Computed values

[r²SCAN] Li2B4O7 [I41cd], As substituting for O (site 3 of 4), 1 in 28: calculated widest gap near the Fermi level = 2.898 eV, calculated gap between filled and empty levels = 1.650 eV [measured: undoped Li2B4O7 (I41cd): optical gap 7.3 eV (absorption edge)]
[LDA] Cd₅STe₄ [Cm, no. 8], neutral Te on the Cd site (Te_{Cd}) (site 3 of 5), supercell of 30 atoms (remark: doubtful): calculated widest gap near the Fermi level = 0.411 eV
[HSE] PbCd3SSe3 [Pmm2], neutral Pb-on-S antisite, 32-atom cell: calculated widest gap near the Fermi level = 1.220 eV, calculated gap between filled and empty levels = 1.220 eV
[r²SCAN] Mg₆CdZnO₈ [C2/m, no. 12], neutral O vacancy (V_{O}) (site 2 of 4), supercell of 32 atoms: calculated widest gap near the Fermi level = 2.382 eV, calculated gap between filled and empty levels = 2.382 eV
[r²SCAN] ScGaAl2N4 [Cmmm]: calculated widest gap near the Fermi level = 2.626 eV, calculated gap between filled and empty levels = 2.626 eV
[HSE] stannite Cu₂CdSiTe₄: calculated widest gap near the Fermi level = 1.277 eV, calculated gap between filled and empty levels = 1.277 eV
[TASK] RbIn5S8 [C2/m], As substituting for S (site 2 of 4), 12.5% As (remark: doubtful: the moment doesn't fit the electron count, so bands are partly filled on this k-mesh): calculated widest gap near the Fermi level = 1.148 eV, calculated gap between filled and empty levels = 0.000 eV
[LDA] ScAl3N4 [Amm2], P substituting for N (next to 4 Al), 1 in 32: calculated widest gap near the Fermi level = 2.218 eV, calculated gap between filled and empty levels = 2.218 eV
[HSE] In₂GaSb₃ [P2₁, no. 4]: calculated widest gap near the Fermi level = 0.321 eV, calculated gap between filled and empty levels = 0.321 eV
[HSE] Pb₂SeTe [Pmn2₁, no. 31], Sb incorporated on the Te sublattice (Sb_{Te}), on 1 of 8 sublattice sites: calculated widest gap near the Fermi level = 0.535 eV, calculated gap between filled and empty levels = 0.000 eV [measured: undoped PbSe0.5Te0.5 (alloy, Fm-3m): band gap 0.3 eV (300 K, optical gap)]
[mBJ] SnZnO2 [Pm]: calculated widest gap near the Fermi level = 1.792 eV, calculated gap between filled and empty levels = 1.792 eV
[HSE] Mg₄SnSiO₈ [P3m1, no. 156], neutral O vacancy (V_{O}) (site 4 of 4), supercell of 42 atoms: calculated widest gap near the Fermi level = 3.410 eV, calculated gap between filled and empty levels = 3.410 eV
[HSE] Sr2ScGaO5 [Cm], Zn substituting for Ga, 1 in 4: calculated widest gap near the Fermi level = 4.177 eV, calculated gap between filled and empty levels = 0.156 eV, net spin moment of the cell = 1 μB, largest spin moment on one atom = 0.255 μB
[HSE] Cu₂CdSiS₃Te [Cm, no. 8]: calculated widest gap near the Fermi level = 1.725 eV, calculated gap between filled and empty levels = 1.725 eV
[HSE] YSc4In3N8 [Pm], neutral Y-on-In antisite (site 2 of 3), 32-atom cell: calculated widest gap near the Fermi level = 2.198 eV, calculated gap between filled and empty levels = 2.198 eV
[HSE] In₄Ga₂P₃Sb₃ [C2, no. 5]: calculated widest gap near the Fermi level = 0.784 eV, calculated gap between filled and empty levels = 0.784 eV